formula & space group & method & volume [Å³/atom] & experiment \\
\hline
orthorhombic Pb$_{2}$RuLa$_{5}$ & Pbam & r2SCAN+rVV10 & 31.9 & - \\
Li8CrO6 & P63cm & r2SCAN & 9.2 & - \\
Zn4HfTi5O16 & Cm & r2SCANh & 11.1 & - \\
monoclinic ZrGe$_{2}$O$_{6}$ & C2/c & r2SCAN & 14.2 & - \\
monoclinic In$_{8}$NiAs$_{7}$S$_{32}$ & C2 & r2SCAN+rVV10 & 24.9 & - \\
monoclinic NiZnP$_{2}$O$_{7}$ & P2$_{1}$/c & r2SCAN+U & 10.8 & - \\
tetragonal Pd$_{9}$VSc$_{2}$ & P4/mmm & r2SCAN & 15.3 & - \\
hexagonal ZrBaGe$_{3}$O$_{9}$ & P$\bar{6}$c2 & r2SCAN & 15.7 & - \\
orthorhombic Tl$_{2}$Mg$_{5}$Ba & Immm & r2SCAN & 27.6 & - \\
enargite-type Cu$_{3}$PSe$_{4}$ & - & HSE06 & 20.8 & volume 20.45 Å³/atom (diffraction) \\
Tc5Si3 & I4/mcm & r2SCAN & 13.3 & - \\
tetragonal InPt$_{7}$Ca$_{2}$P$_{3}$ & I$\bar{4}$m2 & r2SCAN & 17.1 & - \\